Calculated properties

Compound	Space group	System	Theory	Result	measured
silicon-III	-	-	LDA	volume 17.8 Å³/atom	volume = 18.26 Å³/atom (diffraction)
tetragonal ordered CdS0.6Te0.4	I-4m2, tetragonal	-	LDA	hole mass (harmonic mean over directions) 0.144 m_e	-
monoclinic Zn4AsPN6	Cm, monoclinic	-	LDA	hole mass (harmonic mean over directions) 0.844 m_e; energy of mixing from Zn2PN3 and Zn2AsN3 in the Cmc21 structure 4.613 meV/atom	-
cubic cuprous nitride (Cu3N)	Pm-3m, cubic	(001) plane strained biaxially by +1.5%	PBEsol+D3(BJ)	lowest optical phonon at the zone centre (negative if imaginary) -27.45 cm⁻¹	-